crystal	symmetry	system	experimental value	functional	calculated E_g (direct) [eV]
hexagonal La2O2S	-	-	-	HSE06@PBE	4.798
GeHfO3	Amm2	-	-	HSE06@PBE	4.246
B4SbP3	P-43m	under biaxial strain of +2% in the (110) plane	-	HSE06@PBE	1.392
MgZnO2	R3m	under biaxial strain of -0.75% in the (10-10) plane	MgZnO2 (alloy, P63mc): band gap = 4.5 eV (film)	DFT-r2SCAN	2.194
cubic HfO2	-	-	HfO2 (monoclinic, P21/c): smallest direct gap = 5.61 eV (powder, 300 K, diffuse reflectance)	PBE0	6.155
AlSb	-	under 3 GPa	AlSb (F-43m) at ambient pressure: smallest direct gap = 2.22 eV (300 K, optical)	GW (G0W0 from PBE)	2.643
Al4GeO8	C2/m	-	-	rSCAN	4.792
cubic BaTiO3	Pm-3m	-1.6% biaxial strain in the (001) plane	unstrained BaTiO3 (Pm-3m): band gap = 3.41 eV (thermal gap from high-temperature equilibrium conductivity (above 600 C), conductivity minimum vs PO2)	DFT (LDA)	1.784